DFT results

Q: What does r2SCAN give for CaF2-type PtGa2 (+2% uniaxial strain along [001])?
A: The mean atomic volume is 17.4 Å^3/atom.
In experiments on unstrained PtGa2 (Fm-3m), the volume is 17.21 Å³/atom (diffraction).

Q: What does r2SCAN give for LiPt2Au9 (#164)?
A: The mean atomic volume is 16.8 Å^3/atom.

Q: What does SevenNet-l3i5 (machine-learned potential) give for molybdenum diselenide (MoSe2) (#205)?
A: The mean atomic volume is 20.2 Å^3/atom.

Task: estimate the r2SCAN result for InBiS3 (#62).
Answer: mean atomic volume 24.5 Å^3/atom

Q: What does optB88-vdW give for Mg2Sc2Pd (#139)?
A: The mean atomic volume is 21.1 Å^3/atom.

Task: estimate the vdW-DF-cx result for TiV2Ir (#216).
Answer: mean atomic volume 13.7 Å^3/atom

Task: estimate the bond-order (force field) result for wurtzite GaAs (P63mc).
Answer: mean atomic volume 22.7 Å^3/atom
In experiments on GaAs (F-43m), the volume is 22.59 Å³/atom (diffraction).

Q: What does r2SCAN+rVV10 give for Ni2AgCuIn2 (#156) (-3% biaxial strain in the (11-20) plane)?
A: The mean atomic volume is 14.4 Å^3/atom.